Simulation summary

HgTe [P3_221] / HSE06+D3 / theoretical smallest direct gap: 1.10 eV / theoretical band gap including spin-orbit coupling: 0.78 eV / theoretical density: 9.32 g/cc / energy relative to competing phases: 12 meV atom⁻¹; vs experiment: HgTe (F-43m): band gap = 0 eV (a semimetal, at an unstated temperature); HgTe (zincblende, F-43m): band gap = 0.0 eV (298 K, zero-gap, direct), density = 8.21 g/cm³
Mo4Gd4O11 [Pbam] / r2SCAN / shear modulus μ: 72 GPa / modulus of elasticity in tension: 191 GPa
Sn3FeMn2 (010) surface [Cmmm] / r2SCAN / γ_surf: 1.10 J m-2
SnTb2Te [R-3m] / HSE06 / heat of formation: -1.25 eV atom⁻¹
Nd2O2S [P-3m1] / HSE06 / mean atomic volume: 18.5 Å³/atom; vs experiment: volume = 18.31 Å³/atom (diffraction)
ZrMg2 (001) surface [C2/m] / r2SCAN / γ_surf: 0.90 J m-2
In6S7 (001) surface [P2_1/m] / r2SCAN+rVV10 / γ_surf: 0.39 J m-2
AlFe3Mn4 (001) surface [C2/m] / r2SCAN / γ_surf: 2.14 J m-2
Cu2SeBr [I-42d], (103) surface / r2SCAN+rVV10 / γ_surf: 0.46 J m-2
Ca2ZrTiGe2O10 [P-1] / r2SCAN / theoretical density: 4.30 g/cc / energy relative to competing phases: 6 meV atom⁻¹ / atomisation energy per atom: 6.06 eV atom⁻¹
Al6Ga2Co [P-62m], N_i center / r2SCAN / N–host binding energy for a single guest atom: 0.45 eV / ΔV_rel(N_i): 13.5 Å³ / change in the cell's net magnetic moment due to a single nitrogen interstitial: 0.00 μ_B
MnZrSi2 [Immm] / r2SCAN / heat of formation: -0.65 eV atom⁻¹